Computed values

(11-20)-oriented SnTaSe2 surface (P-6m2), 8.5 Å thick film
functional: DFT-PBEsol
electron work function: 4.2 eV

(110)-oriented Zr6Hf3N surface (Cmc21), 8.3 Å thick film
functional: DFT (LDA)
electron work function: 3.8 eV

Al4AuPdY2 (Amm2)
functional: PET-MAD-S 1.6 (machine-learned potential)
V/N: 19 Å^3/atom

AmP (Fm-3m)
functional: rVV10
V/N: 24 Å^3/atom
experiment: volume 23.29 Å³/atom (diffraction)

IrRhMnSi (F-43m)
functional: DFT-HSE06
density of states N(E) averaged over approximately EF ± 0.4 eV: 0.176 states/eV per atom
spin polarization near the Fermi level: 87.48 %
max. atomic spin moment ms: 4.087 μ_B

AgLaSrSTe2 (Cmcm), Sb on the Te site, sublattice concentration 1/12
functional: DFT-r2SCAN
remark: doubtful
net spin magnetisation per cell: 1 μ_B
max. atomic spin moment ms: 0.272 μ_B

(100)-oriented Zn2Cd3S3Te2 surface (I-4m2), 6.3 Å thick film
functional: DFT-HSE06
VBM depth below vacuum: 5.6 eV

Rh2CaGe2 (P4/nmm)
functional: SOGGA
remark: doubtful: it includes the strain energy of another functional's geometry
formation energy from the elements: -0.7 eV per atom